First-principles data

At the DFT (PBE) level, fcc Ag shows a volume per atom of 17.8 Å³/atom. Experiment gives it a volume of 17.06 Å³/atom (diffraction).
According to DFT (PBEsol), the P_N defect in ZrN in P63/mmc (12.5% P substitution) has a density of states N(E) averaged over approximately E_F ± 0.4 eV of 0.279 states/eV per atom.
At the r2SCAN meta-GGA level, a (0001) thin film of Ru (thickness: approx. 9 Å) shows a work function Φ of 5.01 eV.
According to DFT (PBEsol), ZnIn2Te4 in I-42m has a hole eff. mass (directional harmonic avg.) of 0.158 m₀.
According to PET-MAD-S 1.6 (machine-learned potential), the (100) surface of TiNiGe in Pnma (9.3 Å film) has a surface energy per unit area of 2.40 J/m².
At the DFT (PBEsol) level, TiMo in Cmmm (remark: doubtful: it includes the strain energy of another functional's geometry) shows a formation enthalpy of -0.09 eV atom⁻¹.
At the DFT (PBE) level, the Se_Te defect in trirutile Fe2TeO6 (substituted fraction x = 1/4) (remark: not the ground state) shows a lattice parameter along the a axis of 4.660 angstrom, a c of 8.943 angstrom, a doped-site bond distance d_avg, averaged over the 6 nearest neighbours of 1.946 angstrom and a relative change in volume per atom of -0.900 %.
At the DFT (PBE) level, In3GaO6 in R3 shows an enthalpy of mixing ΔH_mix from the R-3c end members Ga2O3 and In2O3 of 19.65 meV atom⁻¹.